First-principles data

Task: estimate the SG4 result for the (001) surface of Ba3SiO (space group Pnma) (7.4 Å film).
Answer: calculated band gap 0.25 eV
Measurements on bulk Ba3SiO (orthorhombic inverse perovskite, Pnma) find a band gap of 0.62 eV (ceramic, 300 K, diffuse reflectance).

Task: estimate the HSE06 result for Au6CuAgSn6 (space group R3).
Answer: calculated band gap 0.00 eV

Q: What does HSE06 give for a (010) slab of GdScO3 (space group P21/m) (7.7 Å thin film)?
A: The calculated band gap is 4.52 eV.

Q: What does HSE12 give for a (010) slab of CsRbPdSe2 (space group Imm2) (19.0 Å thin film)?
A: The calculated band gap is 1.52 eV.

Task: estimate the HISS result for the (110) surface of Pd3NiCu2 (space group P4/mmm) (8.3 Å film).
Answer: calculated band gap 0.00 eV

Task: estimate the HSE06 result for a (110) slab of Mg3La4Y (space group P4/mmm) (8.2 Å thin film).
Answer: calculated band gap 0.00 eV

Q: What does HSE06 give for a (010) slab of Nb3MoRu (space group Cmcm) (16.1 Å thin film)?
A: The calculated band gap is 0.00 eV.

Task: estimate the HSE06 result for the (100) surface of AgSbS2 (space group P2/c) (9.8 Å film).
Answer: calculated band gap 1.79 eV
Experimentally, bulk AgSbS2 (miargyrite, monoclinic, Cc) has a band gap of 1.72 eV (powder, diffuse reflectance spectroscopy).

Task: estimate the HSE06 result for the (110) surface of Sc5PdGa4 (space group P4/mmm) (9.4 Å film).
Answer: calculated band gap 0.00 eV

Task: estimate the vdW-DF result for a (110) film of LaYRuCu (about 7 Å thick, with Au for the outermost Cu).
Answer: calculated band gap 0.00 eV

Q: What does r2SCAN give for CaTl2I4 (space group C2/m)?
A: The calculated band gap is 2.77 eV.

Q: What does SCAN+rVV10 give for Bi2Se3 (space group Cm)?
A: The calculated band gap is 0.31 eV.
In the lab, Bi2Se3 (tetradymite, R-3m) shows a band gap of 0.27 eV (298 K).

Q: What does HSE06 give for the (100) surface of Cu7Al3 (space group C2/m) (19.2 Å film)?
A: The calculated band gap is 0.00 eV.

Q: What does TM give for monoclinic Cu2GeS3?
A: The calculated band gap is 0.33 eV.
Measurements on it find a band gap of 1.59 eV (exciton photoluminescence).

Q: What does HSE12 give for the (0001) surface of Ru4Rh3 (space group P63/m) (10.7 Å film)?
A: The calculated band gap is 0.00 eV.

Task: estimate the HSE06 result for a (101) slab of TaRu5Si4 (space group P4/mmm) (8.6 Å thin film).
Answer: calculated band gap 0.00 eV